Computed values

crystal & space group & method & result & measured \\
\hline
tetragonal ordered Sr$_{0.5}$Ca$_{0.5}$Be$_2$Si$_2$ & P4/mmm & DFT (r2SCAN) & density ρ 2.92 g/cm³; energy relative to competing phases 51 meV per atom; E$_{coh}$ per atom 4.00 eV/atom; N(E$_F$) 0.18 per eV per atom & - \\
Cs4ZnGe3Cl12 & Cm & r2SCAN+rVV10 & E$_{form}$ -1.66 eV/atom & - \\
cubic SrTiO$_3$ & Pm$\bar{3}$m & r2SCAN, averaged at 300 K & average hole effective mass 1.84 m_e & - \\
orthorhombic KIn$_2$F$_7$ & Cmmm & DFT (r2SCAN) & volume per atom 15.0 Å^3/atom & KIn2F7 (P21/m): volume = 14.44 Å³/atom (diffraction) \\